Compound	Symmetry	Functional	Theoretical largest eigenvalue gap in the neighborhood of the Fermi level [eV]	Theoretical E_gap (HOMO-LUMO) [eV]	lab value
triclinic BaBiSe3	P-1	HSE06	1.483	1.483	BaBiSe3 (orthorhombic BaBiSe3 type, P212121): band gap = 0.9 eV (powder, 300 K, diffuse reflectance)